Relaxed structures from a DFT study of interstitial C in CdSe (P63mc)

They can include metastable forms and reference structures, such as a clean host or a free molecule. Learned potentials proposed many of the starting structures, and made any amorphous part.

A periodic cell (CCd24Se24, charge -1, atomic moments summing to 0.6 μB), relaxed in r2SCAN+rVV10:
49
Lattice="8.6326 0 -7.0431 -4.3163 7.476 -7.0431 4.3163 7.476 7.0431" pbc="T T T"
Cd 4.299 5.016 -10.546
Cd 2.09 8.729 -10.123
C 1.587 8.465 -8.027
Se 6.725 8.683 -7.992
Se 4.111 5.046 -7.909
Cd -0.155 9.578 -7.228
Cd 6.305 6.245 -7.054
Cd 1.809 6.317 -7.139
Cd 4.244 2.55 -7.013
Cd 8.498 2.548 -6.912
Cd 5.064 10.372 -6.921
Se 2.908 8.93 -6.763
Se -0.053 10.008 -4.551
Se 8.75 10.022 -4.476
Se 4.364 2.48 -4.388
Se 2.092 6.175 -4.437
Se 6.452 6.244 -4.406
Se -2.18 6.261 -4.406
Se 6.557 13.868 -4.428
Se 8.522 2.458 -4.278
Se 4.656 10.173 -4.255
Cd 2.29 8.83 -3.985
Cd 8.675 5.003 -3.637
Cd -2.147 8.786 -3.587
Cd -0.03 4.992 -3.491
Cd 4.263 4.985 -3.541
Cd 6.682 8.712 -3.482
Cd 4.402 12.67 -3.531
Se 2.256 8.638 -1.201
Se 1.831 1.183 -0.971
Se 8.671 5.147 -0.972
Se 4.26 4.773 -0.901
Se 6.506 8.625 -0.852
Se 10.716 8.831 -0.93
Se -0.121 12.399 -0.937
Se 4.091 12.386 -0.921
Se -0.106 5 -0.841
Cd 2.164 6.206 -0.15
Cd 0.263 9.908 -0.084
Cd 4.304 9.873 -0.128
Cd 6.368 6.086 -0.041
Cd 10.8 6.377 -0.009
Cd 1.988 13.685 -0.007
Se 2.183 6.278 2.524
Se 4.32 10.017 2.528
Se 6.471 6.254 2.599
Cd 4.314 4.981 3.449
Cd 6.462 8.777 3.43
Cd 2.236 8.739 3.482

A periodic cell (CCd24Se24), relaxed in HSE06 with forces of up to 0.10 eV/Å left:
49
Lattice="8.6326 0 -7.0431 -4.3163 7.476 -7.0431 4.3163 7.476 7.0431" pbc="T T T"
Cd 4.425 4.994 -10.49
Cd 1.795 8.392 -10.474
Cd 6.335 8.902 -10.515
Se 4.352 4.953 -7.852
Se 2.151 8.683 -7.903
Se 6.475 8.654 -7.873
Cd 4.342 9.961 -7.076
Cd 2.179 6.199 -7
Cd 8.605 9.947 -7.049
Cd 0.008 9.952 -7.001
Cd 6.488 13.657 -7.023
Cd 6.499 6.183 -6.922
Se 7.591 2.592 -4.887
Se 4.166 2.457 -4.367
Se 2.277 6.209 -4.368
Se 0.012 9.946 -4.372
Se 4.309 9.91 -4.422
Se 8.583 10.018 -4.404
Se 6.484 13.504 -4.384
Se 6.659 6.203 -4.303
Se -2.155 6.368 -4.343
C 9.161 2.922 -4.05
Cd 10.735 8.808 -3.58
Cd 4.48 4.946 -3.528
Cd 0.034 5.125 -3.538
Cd 9.013 5.071 -3.518
Cd 2.156 8.699 -3.519
Cd 6.466 8.7 -3.512
Cd 4.303 12.345 -3.465
Cd 0.116 12.432 -3.539
Se 4.363 4.941 -0.885
Se 0.028 5.03 -0.894
Se 8.652 4.976 -0.876
Se 10.692 8.645 -0.948
Se 2.154 8.735 -0.875
Se 6.434 8.712 -0.862
Se 0.01 12.436 -0.887
Se 2.166 1.201 -0.847
Se 4.311 12.458 -0.825
Cd -0.046 2.47 -0.405
Cd 2.226 6.229 -0.058
Cd 6.499 6.215 -0.007
Cd 8.593 9.929 0.037
Cd 4.299 9.96 0.046
Cd 2.13 13.66 0.071
Se 6.558 6.23 2.643
Se 2.41 6.378 2.568
Se 4.276 10.076 2.691
Cd 6.342 8.693 3.545

A periodic cell (CCd24Se24), relaxed in DD-RSH-CAM with forces of up to 0.14 eV/Å left:
49
Lattice="8.6326 0 -7.0431 -4.3163 7.476 -7.0431 4.3163 7.476 7.0431" pbc="T T T"
Cd 4.419 4.993 -10.488
Cd 1.802 8.41 -10.478
Cd 6.371 8.891 -10.512
Se 2.15 8.682 -7.903
Se 6.473 8.652 -7.87
Se 4.354 4.951 -7.85
Cd 8.604 9.948 -7.051
Cd 4.337 9.959 -7.077
Cd 2.181 6.198 -7
Cd 0.004 9.948 -7.009
Cd 6.49 13.66 -7.02
Cd 6.505 6.179 -6.926
Se 7.615 2.598 -4.882
Se 4.158 2.453 -4.369
Se 2.28 6.206 -4.367
Se 0.024 9.946 -4.378
Se 4.309 9.914 -4.424
Se 8.579 10.02 -4.406
Se 6.485 13.513 -4.381
Se 6.652 6.208 -4.304
Se -2.159 6.363 -4.347
C 9.186 2.923 -4.042
Cd 10.729 8.8 -3.586
Cd 4.48 4.937 -3.529
Cd 0.034 5.126 -3.541
Cd 8.989 5.09 -3.507
Cd 2.162 8.696 -3.516
Cd 6.463 8.707 -3.51
Cd 4.306 12.349 -3.466
Cd 0.113 12.433 -3.54
Se 10.685 8.64 -0.955
Se 4.366 4.939 -0.886
Se 0.03 5.027 -0.898
Se 8.652 4.975 -0.87
Se 2.154 8.736 -0.873
Se 6.429 8.713 -0.861
Se 0.008 12.436 -0.889
Se 2.158 1.203 -0.847
Se 4.313 12.459 -0.825
Cd -0.057 2.468 -0.385
Cd 2.227 6.228 -0.066
Cd 6.499 6.216 -0.007
Cd 8.593 9.925 0.036
Cd 4.298 9.963 0.051
Cd 2.13 13.663 0.064
Se 6.557 6.23 2.644
Se 2.403 6.366 2.562
Se 4.267 10.075 2.695
Cd 6.334 8.692 3.547
